Computed values

formula, symmetry, experiment, theory, bulk modulus [GPa]
Na₂LiAs, "P6₃/mmc, hexagonal", -, PBEsol, 27
ordered YSc₀.₅Ga₀.₅N₂, "R3m, rhombohedral", -, PBEsol, 186
ordered PbS₀.₃₇₅Se₀.₁₂₅Te₀.₅, "R-3m, rhombohedral", -, PET-OMat-S (machine-learned potential), 41
B3 magnesium selenide, -, "MgSe (Fm-3m): bulk modulus = 62.8 GPa (powder, energy-dispersive X-ray diffraction under pressure)", PBEsol, 48